- manganese indium oxide (Mn2In2O7) (Fd-3m, cubic), transition: Curie: r²SCAN fit to orders, Monte Carlo TC (energy-mapping method) 98 K; vs experiment: Curie temperature 120 K (pyrochlore)
- Zr-Rh-Sn compound ZrRhSn (P-62c, hexagonal): DFT-r2SCAN magnetic moment 0.00 μ_B/atom
- Tl2CdBr4 (P21): r²SCAN+rVV10 average volume per atom 34.0 A^3/atom
- Na2Ga2As2O (R3m): DFT-HSE06 calculated minimum direct energy gap 1.53 eV
- KTi2OTe2 (P4/mmm, tetragonal): DFT-r2SCAN calculated bandgap 0.00 eV
- cesium lithium vanadium oxide (Cs2LiVO4) (I-4, tetragonal): DFT-r2SCAN volumetric mass density 4.46 g cm⁻³, energy relative to competing phases 42 meV/atom, cohesive energy (E_coh) 4.78 eV/atom
- barium lanthanum manganese oxide (BaLaMn2O6) (Fm-3m, cubic), transition: Curie: PBE+U linear response Weiss temperature from linear-response exchange parameters 641 K
- MgPtTeO6 (P312, trigonal): r²SCAN+rVV10 calculated minimum direct energy gap 2.75 eV
- lanthanum manganese palladium oxide (LaMn2PdO6) (Immm, orthorhombic): DFT-r2SCAN average volume per atom 10.9 A^3/atom
- potassium arsenite (Pbcm, orthorhombic): DFT-PBE average volume per atom 19.6 A^3/atom; vs experiment: volume 18.03 Å³/atom (diffraction)
- Zr-Co-Be compound ZrCo2Be (R-3m, rhombohedral), NM calculation: DFT-PBE average volume per atom 13.3 A^3/atom
- ruthenium phosphide (RuP3) (Im-3, cubic): DFT-PBE magnetic moment 0.00 μ_B/atom